{"compound": "ZnAl2Se2S2", "space_group": "Imma", "system": "(110) surface", "method": "r²SCAN", "surface energy [J/m²]": 0.6}
{"compound": "LaBi2O4Br(001)", "space_group": "P4/mmm, no. 123", "method": "r²SCAN", "ionization energy [eV]": 7.0}
{"compound": "phenacite (Be2SiO4)", "measured": "volume 8.82 Å³/atom (diffraction)", "method": "r2SCAN+rVV10", "volume [Å³ per atom]": 9}
{"compound": "BaSrSiSe4", "space_group": "P2_1/m, no. 11", "method": "derived from diffusion Monte Carlo on cohesion (with LDA's fixed nodes) and from the RPA on formation and cohesion (on r2SCAN's orbitals)", "shortfall of the RPA's cohesive energy [eV per atom]": 0.26}
{"compound": "RbHSeO3", "space_group": "P-1, no. 2", "method": "r²SCAN", "formation energy [eV per atom]": -1.3}
{"compound": "TaAu2", "space_group": "P6/mmm", "system": "(21-31) surface", "method": "r²SCAN", "surface energy [J/m²]": 1.9}
{"compound": "Ge2VO6", "space_group": "C2/c, no. 15", "method": "r2SCAN+U", "density [g/cm³]": 4.28, "energy above competing phases [meV/atom]": 97}
{"compound": "Nb2V3Si", "space_group": "P63/mmc", "method": "r²SCAN", "density [g/cm³]": 6.93, "energy above competing phases [meV/atom]": 30, "cohesive energy [eV/atom]": 5.62, "states at Fermi level [per eV per atom]": 0.82}
{"compound": "AlSiTe3", "space_group": "R-3", "method": "r²SCAN", "calculated band gap [eV]": 1.6}
{"compound": "H3PO4", "space_group": "R3, no. 146", "method": "diffusion Monte Carlo on cohesion (with LDA's fixed nodes, against r2SCAN+rVV10)", "correction by diffusion Monte Carlo to the cohesive energy [eV per atom]": -0.06}
{"compound": "GaAl4Sb5", "space_group": "Imm2, no. 44", "method": "r²SCAN", "bulk modulus [GPa]": 55}
{"compound": "Hg3CdS4", "space_group": "P-43m", "method": "r2SCAN+rVV10", "bulk modulus [GPa]": 62}
{"compound": "cubic perovskite CsCaBr3", "space_group": "Pm-3m", "method": "r2SCAN+rVV10", "volume [Å³ per atom]": 36}
{"compound": "Rb2KSbF6", "space_group": "Fm-3m, no. 225", "method": "r²SCAN", "formation energy [eV per atom]": -2.7}
{"compound": "RaBiO2Cl", "space_group": "Cmcm", "method": "HSE06", "calculated band gap [eV]": 4.2}
{"compound": "Fe4Co5", "space_group": "I4/mmm, no. 139", "method": "r²SCAN", "density [g/cm³]": 8.42, "energy above competing phases [meV/atom]": -2, "cohesive energy [eV/atom]": 4.90, "states at Fermi level [per eV per atom]": 0.33}